[PW91] hcp Re (10-11) (P6_3/mmc), d_slab = 10.5 Å: surface formation energy = 3.23 J/m2
[rev-vdW-DF2+U] HfO8Ti3 (Amm2), fluorine on the oxygen site (site 5 of 6), F doping level: 12.5%: total magnetic moment per cell = 1 μB, largest local spin magnetic moment μ_spin = 0.456 μB
[LDA] α-SeSn, 2D form, 1L: calculated energy gap = 0.93 eV [lab value: SeSn (alpha phase, Pnma): band gap 1.4 eV (few layers, film, 6 layers, 4.2 K, scanning tunneling spectroscopy)]
[PET-OMat-S (machine-learned potential)] S5Sn4Te3 (Cm), neutral tellurium-on-tin antisite (site 1 of 3), 24 atoms per supercell, pure elements as reference: formation energy E_f = 0.73 eV
[PBEsol] CTaTi (110) (Imma), d_slab = 4.3 Å: surface formation energy = 2.29 J/m2
[PBE+D3(BJ)] MoSSe3W (P3m1): cell volume per atom = 19.1 Å³/atom
[PBE] Al4CuTi (P4/nmm), tantalum on the titanium site, sublattice concentration 1/4: near-Fermi-level density of states (DOS, window half-width ≈ 0.4 eV) = 0.649 states/eV per atom
[PBEsol] FeNi (001) (Pmma), d_slab = 12.9 Å: near-Fermi-level density of states (DOS, window half-width ≈ 0.2 eV) = 0.820 states/eV per atom, degree of spin polarisation around EF = -50.21 %, largest local spin magnetic moment μ_spin = 2.791 μB
[PBEsol+D3(BJ)] I8Pb3Sn (P-3m1) (remark: doubtful: it includes the strain energy of another functional's geometry): enthalpy of mixing ΔH_mix from the P-3m1 end members PbI2 and SnI2 = 0.284 meV per atom
[PBE] HfSSe, chlorine on the selenium site (site 1 of 3) in a sheet, sublattice concentration 1/9 (remark: doubtful: it includes the strain energy of another functional's geometry): substitution energy = -0.48 eV
[PBEsol] PdPtZn2 (001) (Cmcm), d_slab = 6.1 Å: avg. NN distance rNN = 2.601 Å, z_max − z_min of the slab's atomic positions = 4.156 Å, minimum nearest-neighbour distance = 2.572 Å
[LDA] cristobalite-type AsBO4, neutral oxygen vacancy defect, 30 atoms per supercell, pure elements as reference (remark: doubtful: it includes the strain energy of another functional's geometry): formation energy E_f = 2.55 eV